Calculated properties

Within DFT (r2SCAN), ZrSi7C8 [P3m1] is found to have a computed direct gap Eg,dir of 0.885 eV.
Within r²SCAN+rVV10, Si2CO6 [C222, no. 21] is found to have a computed direct gap Eg,dir of 6.546 eV.
Within DFT (r2SCAN), LiLaV2O7 [I-4m2, no. 119] (+2% axial strain in the [110] direction) is found to have a computed direct gap Eg,dir of 0.768 eV.
Within DFT (LDA), ordered Mg0.5Zn0.5O [R3m, no. 160] (-2% equibiaxial strain in (10-10)) is found to have a computed direct gap Eg,dir of 1.565 eV. Experimentally, Mg0.5Zn0.5O (alloy, P63mc) has a band gap of 4.5 eV (film).
Within HSE06@PBE, lithium metatantalate (LiTaO3) [R-3c, no. 167] (under 4 GPa) is found to have a computed direct gap Eg,dir of 5.275 eV. In experiments on LiTaO3 (R3c) at ambient pressure, the smallest direct gap is 4.9 eV (298 K).
gallium(III) arsenide (GaAs) was studied in GW (G0W0 from LDA), where its computed direct gap Eg,dir equals 0.938 eV. Experiment gives it a band gap of 1.42 eV (300 K, bulk).
beta-MoSi2 [P6222] (+0.8% uniaxial strain along [1-100]) was studied in HSEsol, where its computed direct gap Eg,dir equals 1.067 eV.
PbTiO2S [P4mm, no. 99] was studied in RPBE, where its computed direct gap Eg,dir equals 1.632 eV.
CdZn3S4 [P-43m] was studied in r²SCAN+D3(BJ), where its computed direct gap Eg,dir equals 2.356 eV. In experiments on Cd0.25Zn0.75S (alloy, P63mc), the band gap is 3.2 eV (film, optical absorption).
Within HSE06@PBE, Hf3SnSe8 [P-3m1, no. 164] is found to have a computed direct gap Eg,dir of 1.723 eV.
ordered GaP0.25As0.75 [Pc, no. 7] ((010)-plane biaxial strain: +3%, cell clamped out of plane) was studied in PBE0, where its computed direct gap Eg,dir equals 1.782 eV. Experiment gives GaP0.25As0.75 (alloy, F-43m) a band gap of 1.72 eV (film, photoluminescence).
Pb4SSe2Te [Cm, no. 8] was studied in DFT (PBEsol), where its computed direct gap Eg,dir equals 0.325 eV.
ordered Ge0.5Sn2.5N4 [Pm, no. 6] (sheared by +1.5% between the [001] and [010] axes) was studied in HSE06@PBE (remark: doubtful: the cell may not be fully relaxed), where its computed direct gap Eg,dir equals 1.210 eV.
Within SCAN, PbFBr [P4/nmm] is found to have a computed direct gap Eg,dir of 2.922 eV.
Within DFT (PBE), a free-standing 2D crystal of zinc selenate (ZnSeO4) is found to have a computed direct gap Eg,dir of 2.071 eV.
Within DFT (PBEsol), anhydrous sodium sulfate-V is found to have a computed direct gap Eg,dir of 5.129 eV.
Within hybrid DFT (HSE06), ordered AlP0.5Sb0.5 [R3m, no. 160] is found to have a computed direct gap Eg,dir of 1.050 eV.
Sc2AlN3 [C2/m, no. 12] (-4.5% axial strain in the [100] direction) was studied in WC, where its computed direct gap Eg,dir equals 0.945 eV.
rubidium tetrachloroplatinate(II) (Rb2PtCl4) [P4/mmm, no. 123] was studied in DFT (PBEsol), where its computed direct gap Eg,dir equals 1.886 eV.
Within GW (G0W0 from PBE), CuAu-ordered GaP0.5As0.5 [P-4m2, no. 115] ((100)-plane biaxial strain: +2%, cell clamped out of plane) is found to have a computed direct gap Eg,dir of 1.102 eV. Measurements on GaP0.5As0.5 (alloy, F-43m) find a smallest direct gap of 2.04 eV (polycrystal, 1e+17 carriers per cm³, 300 K, electroreflectance).
Within hybrid DFT (HSE06), InScB2S6 [R-3] is found to have a computed direct gap Eg,dir of 2.591 eV.
Within DFT (LDA), InGa3N4 [Cm] (+1% biaxial strain in the (100) plane) is found to have a computed direct gap Eg,dir of 0.874 eV. As measured, InGa3N4 (alloy, P63mc) has a band gap of 2.55 eV (film, 105 nm, 295 K, optical transmission).
B3 aluminium phosphide (+1.6% [110] uniaxial strain, lateral dimensions fixed) was studied in B3LYP, where its computed direct gap Eg,dir equals 4.458 eV. In the lab, unstrained AlP (zincblende, F-43m) shows a smallest direct gap of 3.63 eV (at zone centre, extrapolated to 0 K).
H2HfTeO6 [R-3] was studied in revPBE, where its computed direct gap Eg,dir equals 2.629 eV.
Within HSE06@PBE, Ga3AlN4 [P-43m] (+3% biaxial strain in the (110) plane, other dimensions held) is found to have a computed direct gap Eg,dir of 3.208 eV. In the lab, Ga3AlN4 (alloy, P63mc) shows a band gap of 3.95 eV (film, 106 nm, 300 K, spectroscopic ellipsometry).
Pb2Sc2Se5 [P-3m1, no. 164] was studied in hybrid DFT (HSE06), where its computed direct gap Eg,dir equals 1.515 eV.
Within HSE06@PBE, SnGeSiO6 [P2, no. 3] is found to have a computed direct gap Eg,dir of 4.754 eV.
Sn4SSeTe2 [Pm, no. 6] was studied in HSE03, where its computed direct gap Eg,dir equals 1.116 eV.
Within DFT (LDA), PbTiO3 [Amm2] (on the lattice of PbZrO3) is found to have a computed direct gap Eg,dir of 2.788 eV.
Within hybrid DFT (HSE06), In3GaN4 [Cm] (+1.2% biaxial strain in the (001) plane) is found to have a computed direct gap Eg,dir of 0.827 eV.
ordered W0.25Mo0.75Te2 [Imm2, no. 44] (-0.75% axial strain in the [001] direction) was studied in DFT (PBE), where its computed direct gap Eg,dir equals 0.903 eV.
BaLa3As3S [P-6m2, no. 187] was studied in DFT (r2SCAN), where its computed direct gap Eg,dir equals 1.456 eV.